First-principles data

Crystal & Space group & Case & Theory & Remark & Result & expt. \\
\hline
Na2Li2SSe & P4mm & - & PET-OMat-S (machine-learned potential) & - & elastic constant C44 22.73 GPa; Poisson's ratio (Hill average) 0.215; longitudinal speed of sound in a polycrystal 5.014 km/s; transverse speed of sound in a polycrystal 3.022 km/s; elastic Debye temperature 372.5 K & - \\
ZrCo$_{2}$P$_{2}$ & P-3m1 & at 4.5 GPa & mBEEF & - & density of states within about 0.2 eV of the Fermi level 0.779 states/eV per atom & - \\
LuScSe$_{2}$ & R-3m & - & DFT-PBEsol & - & density of states within about 0.2 eV of the Fermi level 0.546 states/eV per atom; mean Fermi velocity 6.308 10⁵ m/s; shear modulus (Hill average) 38.44 GPa; Young's modulus (Hill average) 101.1 GPa; elastic constant C11 142.9 GPa; elastic constant C12 50.75 GPa & - \\
KSnF$_{3}$ (potassium trifluorostannate(II)) & P2$_{1}$/m & - & DD-r²SCANH & - & theoretical band gap 6.3 eV & - \\
SnPt2Se6 & P-3m1 & +1.5% biaxial strain in the (0001) plane & DFT (LDA) & - & density of states within about 0.2 eV of the Fermi level 0.154 states/eV per atom & - \\
MgLaPtGe$_{2}$ & I-4m2 & - & DFT-r2SCAN & without LO-TO splitting & top optical phonon 302 cm-1 & - \\
Rb$_{3}$YCl$_{6}$ & R-3 & on the lattice of Rb3LaCl6 & DFT (LDA) & - & theoretical band gap 4.9 eV & - \\
Bi$_{2}$O$_{2}$Se (bismuth oxyselenide) & I4/mmm & - & DFT-HSE06 & - & theoretical smallest direct gap 2.124 eV & - \\
Mg6LaHf & P4/mmm & - & PET-OMat-S (machine-learned potential) & - & bulk modulus 40 GPa & - \\
SrLaIr$_{2}$P$_{2}$ & P-3m1 & - & DFT-HSE06 & - & density of states within about 0.2 eV of the Fermi level 0.651 states/eV per atom; shear modulus (Hill average) 40.98 GPa; Young's modulus (Hill average) 109.9 GPa; elastic constant C11 215.2 GPa; elastic constant C12 138.6 GPa; elastic constant C13 63.56 GPa & - \\
SrZrV$_{2}$O$_{8}$ & P-3m1 & - & PET-MAD-S 1.6 (machine-learned potential) & - & bulk modulus 75 GPa & - \\
Sc$_{4}$As$_{3}$S & Cmmm & +2% biaxial strain in the (001) plane & DFT-HSE06 & - & density of states within about 0.2 eV of the Fermi level 0.212 states/eV per atom; energy relative to the unstrained cell 9.527 meV/atom; mean in-plane stress, positive in tension 3.748 GPa & - \\
MgNb$_{2}$S$_{6}$ & C2/m & on the lattice of MgV2S6 & DFT-PBEsol & - & theoretical smallest direct gap 1.334 eV & - \\
Tl$_{2}$HfZrS$_{4}$Cl$_{2}$ & Pm & - & DFT (LDA) & - & energy of formation -1.4 eV/atom & - \\
CrAu$_{8}$ & I4/mmm & - & DFT-r2SCAN & - & lowest optical phonon at the zone centre (negative if imaginary) 59.47 cm⁻¹ & - \\
L12 MnNi3 & Pm-3m & +2% uniaxial strain along [110], other dimensions held & PBEsol+DMFT & - & theoretical band gap 0.0 eV & unstrained MnNi3 (ordered fcc, Pm-3m): band gap 0 eV (metallic, no gap) \\
Ni$_{3}$Sn & I4/mmm & - & DFT-r2SCAN & - & lowest optical phonon at the zone centre (negative if imaginary) 160.1 cm⁻¹ & - \\
brookite titania & - & -1.6% uniaxial strain along [001] & DFT-r2SCAN & - & lattice constant a 5.158 Å; lattice constant b 9.245 Å; lattice constant c 5.367 Å; density 4.146 g/cm³; mean distance to the nearest neighbour 1.879 Å; shortest distance from O to its first shell of neighbours 1.858 Å & TiO2 (Pbca): a = 5.138 Å (single crystal, 298 K, single-crystal X-ray diffraction, on the paper's own axes); unstrained TiO2 (brookite, Pbca): density 4.17 g/cm³ (theoretical density) \\
Sr$_{4}$SbBiO & I4mm & - & DFT-HSE06 & - & theoretical band gap 1.6 eV & - \\
Au$_{3}$BiSe$_{4}$ & I-42m & - & DFT-PBEsol & - & bulk modulus 66 GPa & - \\
Sr$_{2}$CoCu & R3m & - & DFT-PBEsol & without LO-TO splitting & top optical phonon 239 cm-1 & - \\
LaMg$_{2}$Zn$_{2}$ & C2/m & - & MACE-MPA-0 (machine-learned potential) & doubtful: it relaxed to a cell whose proportions differ from the given one's by over 8% & lowest optical phonon at the zone centre (negative if imaginary) 72.93 cm⁻¹ & - \\
Ti$_{4}$IrAg & P4/mmm & - & DFT-PBEsol & - & density of states within about 0.2 eV of the Fermi level 0.533 states/eV per atom & - \\
Ag$_{3}$InSb$_{2}$ & I4/mmm & - & r²SCAN+rVV10 & doubtful: it includes the strain energy of another functional's geometry & energy of formation 0.2 eV/atom & - \\
Ag2PbCdCl6 & R3 & - & DFT-r2SCAN & - & volume 26 Å³/atom & - \\
RbLaO$_{2}$ & P6$_{3}$/mmc & on the lattice of KLaO2 & r²SCANh & - & theoretical smallest direct gap 4.840 eV & - \\
Sr$_{2}$Hf$_{3}$S$_{8}$ & C2/m & - & DFT-PBEsol & without LO-TO splitting & top optical phonon 353 cm-1 & - \\
ZrWSe$_{2}$Te$_{2}$ & P-6m2 & - & rVV10+SOC & - & density of states within about 0.2 eV of the Fermi level 0.674 states/eV per atom & - \\
La$_{2}$Sc$_{4}$InGa$_{5}$ & I4/mmm & - & DFT-PBEsol & - & bulk modulus 73 GPa & - \\
Li2Hg2PSb & R3m & -1.5% uniaxial strain along [1-100], other dimensions held & DFT-PBEsol & - & density of states within about 0.2 eV of the Fermi level 0.096 states/eV per atom; energy relative to the unstrained cell 1.183 meV/atom; uniaxial stress, positive in tension -1.201 GPa & - \\
Ti$_{2}$AlN & R3m & - & rSCAN & - & theoretical band gap 0.0 eV & Ti2AlN (MAX phase, P63/mmc): band gap 0 eV (a metal, no gap) \\
Ca2NiPtN & P4/mmm & - & PET-OMat-S (machine-learned potential) & - & bulk modulus 85 GPa & - \\